Simulation summary

CsCl-type RuAl
functional: LDA
Voigt-Reuss-Hill Poisson ratio ν_VRH: 0.280
polycrystalline longitudinal elastic wave velocity v_l: 6.908 km/s
polycrystalline transverse sound velocity: 3.821 km/s
θ_D from the mean sound velocity: 539.8 K
measured: Poisson's ratio = 0.28 (polycrystal, experimental column of Table 8)